{"formula": "AgInTe2", "sg": "R3m", "case": "(11-20) surface, 4.7 Å film", "xc": "GGA-PBEsol", "VBM depth below vacuum [eV]": 5.43}
{"formula": "BN", "sg": "P6̄m2", "case": "isolated sheet, 1-layer", "xc": "r2SCAN meta-GGA", "VBM depth below vacuum [eV]": 6.05}
{"formula": "(112̄0) AgInS₂ surface", "sg": "R3̄m", "case": "5.7 Å thick film", "xc": "DFT-LDA", "VBM depth below vacuum [eV]": 4.90}
{"formula": "(101̄0) wurtzite GaP surface", "sg": "P6₃mc", "case": "10.0 Å thick film", "xc": "HSE06@PBE", "VBM depth below vacuum [eV]": 5.66, "experimental value": "GaP (F-43m): ionisation energy 5.83 eV (photothreshold)"}
{"formula": "CdGeAs₂", "case": "film, in (110) orientation,, ~8 Å thick, indexed on the ordered crystal's axes, outermost As replaced by Bi", "xc": "r2SCAN meta-GGA", "VBM depth below vacuum [eV]": 4.59}
{"formula": "Mg3Cd2O5", "sg": "Immm", "case": "(010) surface, 4.4 Å film", "xc": "r2SCAN+D3(BJ)-ATM", "VBM depth below vacuum [eV]": 5.21}
{"formula": "(110) KAg₃Se₂ surface", "sg": "C2/m", "case": "8.5 Å thick film", "xc": "SCAN", "VBM depth below vacuum [eV]": 5.20}
{"formula": "LiAgF2", "sg": "Pmn21", "case": "(100) surface, 7.8 Å film", "xc": "GGA-PBE", "VBM depth below vacuum [eV]": 5.96}
{"formula": "(110) ordered Ga₀.₅Al₀.₅P surface", "sg": "I4̄2d", "case": "9.6 Å thick film", "xc": "GGA-PBEsol", "VBM depth below vacuum [eV]": 5.54}
{"formula": "(112̄0) ordered CdSe₀.₅Te₀.₅ surface", "sg": "P3m1", "case": "6.7 Å thick film", "xc": "GGA-PBE", "VBM depth below vacuum [eV]": 5.40}
{"formula": "InGaAlP3", "sg": "Cm", "case": "(010) surface, 3.9 Å film", "xc": "GGA-PBEsol", "VBM depth below vacuum [eV]": 5.68}
{"formula": "(100) ZrOSe surface", "sg": "P4/nmm", "case": "7.3 Å thick film", "xc": "GGA-PBE", "VBM depth below vacuum [eV]": 5.09}
{"formula": "(001) NaMgAs surface", "sg": "P4/nmm", "case": "21.6 Å thick film", "xc": "GGA-PBE", "VBM depth below vacuum [eV]": 3.00}
{"formula": "(010) SnS surface", "sg": "Pnma", "case": "8.1 Å thick film", "xc": "SCAN", "VBM depth below vacuum [eV]": 5.31, "experimental value": "SnS (Pnma): ionisation energy 4.71 eV (single crystal, 300 K, XPS)"}
{"formula": "paraguanajuatite (Bi₂Se₃)", "case": "isolated sheet, 1-layer", "xc": "GGA-PBE", "VBM depth below vacuum [eV]": 5.94}
{"formula": "(110) chalcopyrite CuGaSe₂ surface", "case": "7.8 Å thick film", "xc": "HSE06 hybrid DFT", "VBM depth below vacuum [eV]": 5.77}
{"formula": "BiTeCl", "sg": "P63mc", "case": "sheet, 3 layers", "xc": "PBE+D3(BJ)", "remark": "doubtful", "VBM depth below vacuum [eV]": 4.20}
{"formula": "α-cristobalite SiO2", "sg": "P41212", "case": "(100) surface, 5.0 Å film", "xc": "GGA-PBE", "VBM depth below vacuum [eV]": 8.52, "experimental value": "SiO2 (amorphous): ionisation energy 9.4 eV"}
{"formula": "(001) cotunnite-type ZrO₂ surface", "case": "12.9 Å thick film", "xc": "r2SCAN meta-GGA", "VBM depth below vacuum [eV]": 7.96}
{"formula": "Ti₂Mo₂TeSe₇", "case": "isolated sheet", "xc": "DFT-LDA", "remark": "doubtful", "VBM depth below vacuum [eV]": 5.64}
{"formula": "WMoS2Se2", "sg": "Pm", "case": "sheet, 1 layer", "xc": "PBE+D3(BJ)", "VBM depth below vacuum [eV]": 5.45}
{"formula": "InGa2P3", "sg": "Cmc21", "case": "(110) surface, 11.6 Å film", "xc": "r2SCAN meta-GGA", "VBM depth below vacuum [eV]": 5.59}
{"formula": "(010) Cd₂HgS₂Se surface", "sg": "Cm", "case": "8.3 Å thick film", "xc": "GGA-PBE", "VBM depth below vacuum [eV]": 5.80}
{"formula": "(001) scheelite-type YVO₄ surface", "case": "11.3 Å thick film", "xc": "GGA-PBE", "VBM depth below vacuum [eV]": 7.28}
{"formula": "(010) Y₂HfGeO₇ surface", "sg": "Cm", "case": "4.6 Å thick film", "xc": "GGA-PBEsol", "VBM depth below vacuum [eV]": 4.95}
{"formula": "(110) gamma-CuBr surface", "sg": "F4̄3m", "case": "15.8 Å thick film", "xc": "GGA-PBEsol", "remark": "doubtful: the cells may differ in a second way, such as a distortion that only some of them made, so their differences needn't come from the stated change", "VBM depth below vacuum [eV]": 5.10}
{"formula": "(110) ordered Mg₀.₅Cd₀.₅Te surface", "sg": "I4̄2d", "case": "6.9 Å thick film", "xc": "PBE0@PBE", "VBM depth below vacuum [eV]": 6.32}
{"formula": "(112̄0) ferroelectric LiTaO₃ surface", "case": "10.3 Å thick film", "xc": "DFT-LDA", "VBM depth below vacuum [eV]": 7.08}
{"formula": "Sc2Te3", "sg": "R-3m", "case": "sheet, 2 layers", "xc": "r2SCAN+rVV10", "VBM depth below vacuum [eV]": 5.50}
{"formula": "(110) HfPtS₂Se₂ surface", "sg": "Imm2", "case": "15.8 Å thick film", "xc": "RPBE", "VBM depth below vacuum [eV]": 5.59}
{"formula": "AlSb", "sg": "F-43m", "case": "(110) surface, 11.0 Å film", "xc": "HSE06 hybrid DFT", "VBM depth below vacuum [eV]": 5.28, "experimental value": "ionisation energy 5.22 eV ((110) face)"}
{"formula": "(100) LaAlO₃ surface", "sg": "I4/mcm", "case": "10.8 Å thick film", "xc": "GGA-PBE", "VBM depth below vacuum [eV]": 6.13}